Computed values

formula & space group & case & theory & remark & result & experiment \\
\hline
6H-SiC & P63mc & +0.75% shear strain between [1-100] and [11-20] & PBEsol & - & hole effective mass (harmonic mean over directions) 0.756 m_e; 50th-percentile optical transition energy 7.185 eV; total energy per atom referenced to zero strain 0.354 meV per atom; shear component of the stress tensor 1.412 GPa & SiC (6H, P63mc): hole mass 1 m_e (p-type, Hall measurements) \\
orthorhombic V$_{5}$Si & Cmmm & +2% biaxial strain in the (001) plane & rMS-RPBEl & - & electronic density of states near the Fermi level (within about 0.2 eV) 0.877 states/eV per atom & - \\
rhombohedral Mg$_{2}$LuBiO$_{6}$ & R3 & - & PBEsol & - & min. optical phonon freq. at Γ (imag. as negative) 139.1 1/cm; direction-averaged optical dielectric constant 4.871; n$_{avg}$ (long-wavelength limit, mean over directions) 2.207 & - \\
Ta2Mo5Co & Pmmm & on the lattice of W2Mo5Co & HSE06 & - & electronic density of states near the Fermi level (within about 0.2 eV) 0.388 states/eV per atom; spin polarization near the Fermi level 0.43 %; largest on-site spin moment 1.878 Bohr magnetons & - \\
trigonal CuGa$_{2}$S$_{4}$ & P$\bar{3}$m1 & on the lattice of CrGa2S4 & LDA & - & electronic density of states near the Fermi level (within about 0.2 eV) 0.404 states/eV per atom & - \\
Nb3Ru5Co4 & Pmmm & - & PBEsol & - & bulk modulus 279 GPa & - \\
RuF2Cl2 & Cmmm, #65 & - & rVV10+SOC & not the ground state; doubtful & hole effective mass (harmonic mean over directions) 1.673 m_e & - \\
MgIrCuZn & Pmmm & - & PBEsol & - & formation energy -0.21 eV atom⁻¹ & - \\
monoclinic La$_{3}$YAu$_{4}$Sn$_{4}$ & C2/m & - & PET-OMat-S (machine-learned potential) & - & formation energy -0.83 eV atom⁻¹ & - \\
trigonal Pb$_{3}$SSe$_{2}$ & P$\bar{3}$m1 & -1.5% biaxial strain in the (0001) plane & r2SCAN & - & total energy per atom referenced to zero strain 3.274 meV per atom; mean biaxial stress (tension positive) -1.208 GPa & - \\
monoclinic Ba$_{3}$Zn$_{2}$Sn$_{4}$ & C2/m & -1% biaxial strain in the (001) plane & HSE06 & - & V/N 32.5 Å³ per atom & - \\
monoclinic C$_{14}$H$_{24}$Pb$_{2}$ & C2/m & - & r2SCAN & doubtful & hole effective mass (harmonic mean over directions) 3.604 m_e & - \\
cubic Tl$_{2}$LiAlH$_{6}$ & Fm$\bar{3}$m & - & HSE06 & - & formation energy 0.04 eV atom⁻¹ & - \\
trigonal RhC$_{6}$N$_{6}$H$_{3}$ & P$\bar{3}$1m & - & rVV10 & doubtful: it relaxed to a cell whose proportions differ from the given one's by over 8% & V/N 13.7 Å³ per atom & - \\
orthorhombic In$_{5}$Al$_{3}$PSb$_{7}$ & Pmm2 & - & PET-OMAD-S (machine-learned potential) & - & formation energy -0.09 eV atom⁻¹ & - \\
η-AuSn$_{4}$ & Ccce & +3.6% uniaxial strain along [100] & r2SCAN & - & lattice constant a 6.726 Å; unit-cell edge length b 11.79 Å; c 6.512 Å; calculated density 8.643 g/cm³; mean nearest-neighbor separation 2.896 Å; minimum distance from Au to its nearest neighbors 2.896 Å & AuSn4 (Ccce): a = 6.516 Å (298 K, Bond X-ray diffractometry, on the paper's own axes); unstrained AuSn4 (η, PtSn4 type, Aea2): density 9.2 g/cm³ \\
orthorhombic NbIrCo$_{2}$ & Amm2 & +1% uniaxial strain along [010] & r2SCAN & - & distance from Co to its farthest first-shell neighbor 2.868 Å; average transverse strain -0.268 % & - \\
monoclinic Ni$_{3}$Al$_{5}$ & C2/m & +3% biaxial strain in the (001) plane & r2SCAN & - & electronic density of states near the Fermi level (within about 0.2 eV) 0.306 states/eV per atom; total energy per atom referenced to zero strain 13.02 meV per atom; mean biaxial stress (tension positive) 5.199 GPa & - \\
InS & Pnnm & - & HSE06 & - & calculated band gap 2.22 eV & band gap 2.07 eV (orthorhombic, 4.2 K) \\
Mo4ZrSTe9 & Cm & - & LDA & doubtful: it includes the strain energy of another functional's geometry & formation energy -0.36 eV atom⁻¹ & - \\
BaSiO3 & P212121 & +2.4% biaxial strain in the (001) plane & r²SCAN-L & - & 50th-percentile optical transition energy 11.04 eV; total energy per atom referenced to zero strain 6.669 meV per atom; mean biaxial stress (tension positive) 3.053 GPa & - \\
tetragonal BST 50/50 (BaSrTi$_{2}$O$_{6}$) & P4mm & +1.6% biaxial strain in the (001) plane & HSEsol & - & calculated band gap 3.12 eV & Ba0.5Sr0.5TiO3 (alloy, Pm-3m): optical gap 3.2 eV (film, spin-coated at 8000 rpm on Si, annealed at 850 C, Tauc plot from reflectance) \\
hexagonal LuVN$_{2}$ & P6$_{3}$/mmc & on the lattice of LuNbN2 & r2SCAN & - & bulk modulus 158 GPa & - \\
monoclinic Ag$_{2}$Cu$_{5}$ & C2/c & - & r2SCAN & - & calculated density 9.567 g/cm³; mean nearest-neighbor separation 2.566 Å; lattice constant a 11.94 Å; unit-cell edge length b 4.557 Å; c 6.817 Å; conventional unit-cell parameter β 93.28 ° & - \\
rhombohedral ordered Mg$_{0.5}$Zn$_{0.5}$O & R$\bar{3}$m & - & PBEsol & - & calculated E$_{g}$ (direct) 2.880 eV & Mg0.5Zn0.5O (alloy, P63mc): band gap 4.5 eV (film) \\
monoclinic TaCrNb$_{2}$C$_{4}$ & C2/m & - & PBEsol & - & electronic density of states near the Fermi level (within about 0.2 eV) 0.351 states/eV per atom; spin polarization near the Fermi level -11.38 %; largest on-site spin moment 1.660 Bohr magnetons & - \\
tetragonal germanium disulphide (GeS$_{2}$) & I$\bar{4}$2d & +1.5% uniaxial strain along [001] & RS-DDH & - & calculated band gap 4.10 eV & unstrained GeS2 (amorphous, glass): optical gap 3.2 eV (approximate) \\
3R-ScCuO$_{2}$ & - & +1.5% biaxial strain in the (0001) plane & B1WC & - & calculated band gap 3.62 eV & unstrained ScCuO2 (3-layer polytype, R-3m): optical gap 3.88 eV (powder, UV-vis absorption spectra) \\
cubic NbVBr$_{6}$ & Fm$\bar{3}$m & at 2 GPa & vdW-DF & - & electronic density of states near the Fermi level (within about 0.2 eV) 0.533 states/eV per atom; spin polarization near the Fermi level -76.70 %; largest on-site spin moment 2.575 Bohr magnetons & - \\
In2Te3 & Cmc21 & +1% biaxial strain in the (001) plane & r²SCAN+D3(BJ) & - & calculated E$_{g}$ (direct) 0.689 eV & unstrained In2Te3 (F-43m): smallest direct gap 1.14 eV (298 K) \\
TiZrSnS6 & R-3 & R-3 order with 0% unlike pairs & LDA & doubtful: it includes the strain energy of another functional's geometry & formation energy -1.14 eV atom⁻¹ & - \\
rhombohedral Ti$_{3}$Nb$_{3}$Au$_{2}$ & R32 & - & LDA & - & electronic density of states near the Fermi level (within about 0.2 eV) 0.668 states/eV per atom & - \\